Simulation summary

When Cr2Co3Cu (P4/mmm) is calculated with DFT-LDA, the density of states N(E) averaged over approximately E_F ± 0.2 eV is 1.226 states/eV per atom and the highest spin moment of any atom is 0.016 μ_B.
When C₂Br₃N (P2₁/c) (at 1.5 GPa) is calculated with HSE06+D3(BJ), the calculated minimum direct band gap is 4.155 eV.
We ran DFT-LDA on Cs₂FeF₆ (P3̄m1) (in the ferromagnetic phase) and found that its net spin moment is 0.2 μB per atom.
We ran r²SCAN on Zr₃TiC₂Pb₂ (P3m1) and found that its K_0 is 125 GPa.
We ran HSE on TiIr₂ (Fd3̄m) and found that its calculated band gap E_g is 0.0 eV.
We ran SOGGA on BaAg₂IrF₈ (P2/m) and found that its density of states N(E) averaged over approximately E_F ± 0.4 eV is 0.491 states/eV per atom, its spin polarisation near the Fermi level is -34.46 % and its highest spin moment of any atom is 0.588 μ_B.
When Sn₅Ge₁₀Pb (P3m1) is calculated with MACE-MPA-0 (machine-learned potential), the wavenumber of the lowest-lying optical phonon at the Brillouin zone centre (negative if imaginary) is 19.95 1/cm.
We ran GGA-PBEsol on CrRhAs (P6̄2m) (120° magnetically ordered state) and found that its average nearest-neighbor distance ⟨d_NN⟩ is 2.488 angstrom.
When Ti₃NiS₆ (R3̄) (under biaxial strain of -0.8% in the (0001) plane) is calculated with BEEF-vdW, the V/N is 17 Å³/atom. Experiment gives unstrained Ti3NiS6 (R-3) a volume of 16.95 Å³/atom (diffraction).
When TiSHCl (R3m) is calculated with HSE06+D3, the calculated minimum direct band gap is 2.346 eV and the median optical transition energy is 5.671 eV.
When Sn₇Pb₆Si (R3m) is calculated with r²SCAN, the V/N is 37 Å³/atom.
We ran HSE06+D3 on ZrTiSnS6 (R3) and found that its V/N is 22 Å³/atom.
When MgGe₂ (R3̄m) is calculated with GGA-PBEsol, the K_0 is 56 GPa.
When Ca2PtAu (Amm2) (+2.4% uniaxial strain along [100]) is calculated with GGA-PBEsol (remark: doubtful), the strain energy E_s is 2.327 meV per atom.
We ran r²SCAN on ZrSi₅Ge₆ (P3m1) and found that its formation energy from the elements is 0.1 eV atom⁻¹.
When Ca2AlTaO6 (Fm-3m) (on the lattice of Sr2AlTaO6) is calculated with mBJ, the calculated minimum direct band gap is 4.813 eV.
We ran r²SCAN on Hg₈Ge (I4/mmm) and found that its density of states N(E) averaged over approximately E_F ± 0.2 eV is 0.397 states/eV per atom.
When Ti₂RuNiBi₂ (I4̄2d) (under biaxial strain of +1.6% in the (001) plane) is calculated with r²SCAN, the V/N is 20 Å³/atom.
We ran HSE on LaYO2Te (I4mm) (-1.6% biaxial strain in the (001) plane) and found that its V/N is 20 Å³/atom.
When Nb₃W₅ (Im3̄m) is calculated with GGA-PBEsol, the density of states N(E) averaged over approximately E_F ± 0.2 eV is 0.465 states/eV per atom, the G_VRH is 112.2 GPa, the Hill-averaged Young's modulus is 295.6 GPa, the elastic stiffness constant C11 is 456.8 GPa, the elastic stiffness constant C12 is 176.4 GPa and the elastic stiffness constant C44 is 96.64 GPa.
We ran GGA-PBEsol on LaZn₂Si₂N (Cmmm) (same cell size and shape as LaMn₂Si₂N) and found that its density of states N(E) averaged over approximately E_F ± 0.4 eV is 0.418 states/eV per atom.
We ran PBEsol+DMFT on Mg2Fe2Ge2N (C2/m) (+1% biaxial strain in the (010) plane) and found that its calculated band gap E_g is 0.0 eV.
We ran PBEsol+DMFT on MnIr₂Al₃ (P4/mmm) and found that its calculated band gap E_g is 0.0 eV.
When Cd₂WMoN₄ (P6̄m2) is calculated with DFT-LDA, the density of states N(E) averaged over approximately E_F ± 0.2 eV is 0.133 states/eV per atom.
We ran GGA-PBEsol on Ge2STe (R3m) (+0.75% biaxial strain in the (0001) plane) and found that its calculated minimum direct band gap is 0.312 eV.
When Cs2LiVI6 (P-3m1) (+3% uniaxial strain along [0001]) is calculated with WC, the net spin moment is 0.2 μB per atom.
We ran HSE on KAuCdS₂ (P2/c) (-0.5% axial strain in the [100] direction) and found that its V/N is 27 Å³/atom.
We ran GGA-PBEsol on FeAuBi4 (P2/m) and found that its formation energy from the elements is 0.1 eV atom⁻¹.
We ran LAK on CsRbLa₂O₄ (P6̄m2) and found that its calculated band gap E_g is 3.5 eV.
We ran rev-vdW-DF2 on Sr₂SnI₆ (R3̄m) and found that its hole effective mass (harmonic mean over directions) is 2.221 m0.
When Co₆NiTa₂Ti₂ (P3m1) is calculated with r²SCAN+rVV10, the density of states N(E) averaged over approximately E_F ± 0.4 eV is 0.853 states/eV per atom.
When cadmoselite (CdSe) is calculated with optB88-vdW, the hole effective mass (harmonic mean over directions) is 0.154 m0. In the lab, it shows a hole mass of 0.6 m_e.